Simulation summary

## hexagonal ScTe in #194, +1.5% biaxial strain in the (10-10) plane
r2SCAN results
lattice constant c: 13.96 Å
density: 5.556 g/cm³
mean distance to the nearest neighbour: 2.925 Å
shortest distance from Te to its first shell of neighbours: 2.906 Å
longest distance from Te to its first shell of neighbours: 3.005 Å
strain normal to the (10-10) plane: -1.455 %
measured: unstrained ScTe (P63/mmc): a = 4.097, c = 13.602 Å (293 K, diffraction); unstrained ScTe (hexagonal, P63/mmc): density = 5.65 g/cm³ (298 K)

## TmInTe2 in R-3m
PBEsol results
density: 7.228 g/cm³
mean distance to the nearest neighbour: 3.109 Å
lattice constant a: 4.340 Å
lattice constant c: 22.77 Å
mean distance from the In site to its 6 nearest neighbours: 3.215 Å

## Y2InGaC2O2 in P3m1
HLE17 results
hole mass (harmonic mean over directions): 0.644 m_e

## orthorhombic Ba2MnSe4 in #69
LDA results
remark: not the ground state
net moment: 0.00 μB per atom

## tetragonal Y4AlS3 in #139, on the lattice of Y4InS3
HSEsol results
elastic constant C33: 190.5 GPa
elastic constant C44: 36.82 GPa
Poisson's ratio (Hill average): 0.220
longitudinal speed of sound in a polycrystal: 5.697 km/s
transverse speed of sound in a polycrystal: 3.414 km/s
elastic Debye temperature: 397.5 K

## tetragonal NaBiPb2O6 in #99
PBE0 results
computed smallest direct gap: 2.785 eV

## trigonal Ni5BiIn9 in #157
HSE06 results
energy of formation: -0.05 eV per atom

## orthorhombic Ti2Cu7 in #69
optB86b-vdW results
remark: doubtful: it includes the strain energy of another functional's geometry
energy of formation: -0.05 eV per atom

## orthorhombic LaNi3PtIn6 in #38
PBEsol results
density of states within about 0.4 eV of the Fermi level: 0.453 states/eV per atom

## orthorhombic C2Cl4N3P in #63, -2% uniaxial strain along [001]
HSE06+D3 results
volume: 20.2 Å³ per atom

## trigonal CsKSeF6 in #149
r2SCAN results
computed smallest direct gap: 4.920 eV

## rhombohedral RuGaF6 in #148
PBEsol results
volume: 12.0 Å³ per atom

## tetragonal Pb2ZnS3 in #139
r2SCAN results
volume: 24.4 Å³ per atom

## cubic Fe2MnPt in #225
PBEsol results
energy of formation: 0.07 eV per atom

## triclinic Cu2Ga4S6IBr in #1, at 6 GPa
r2SCAN results
computed band gap: 1.47 eV

## orthorhombic BN in #42, +4.5% shear strain between [100] and [010]
LDA results
hole mass (harmonic mean over directions): 0.886 m_e
energy relative to the unstrained cell: 0.764 meV/atom
shear stress: 0.631 GPa

## orthorhombic BaGaCuS3 in #63, on the lattice of BaScCuS3
HSE06 results
computed band gap: 0.56 eV

## Ir3Co4 in R3m, -2% uniaxial strain along [1-100]
PBEsol results
volume: 12.1 Å³ per atom

## tetragonal BiInOS2 in #129
rev-vdW-DF2 results
computed smallest direct gap: 1.302 eV

## tetragonal NiO in #87
r2SCAN+rVV10 results
density: 6.031 g/cm³
mean distance to the nearest neighbour: 1.871 Å
lattice constant a: 6.687 Å
lattice constant c: 3.679 Å
mean distance from the Ni site to its 3 nearest neighbours: 1.882 Å
measured: NiO (Fm-3m): density = 6.72 g/cm³ (298 K)

## Hf3AuN in Pm-3m, -2% biaxial strain in the (110) plane
HSE06 results
computed band gap: 0.00 eV

## monoclinic C6F4Cl2 in #14
r2SCAN+D3(BJ)-ATM results
volume: 15.3 Å³ per atom

## rhombohedral PdCu2Zn2 in #166
r2SCAN results
density: 9.306 g/cm³
mean distance to the nearest neighbour: 2.528 Å
lattice constant a: 4.140 Å
lattice constant c: 13.14 Å
mean distance from the Cu site to its 14 nearest neighbours: 2.734 Å

## monoclinic GaAlNSb in #8, Cm order with 58% unlike pairs
HSE06 results
remark: doubtful: it includes the strain energy of another functional's geometry
energy of formation: -0.26 eV per atom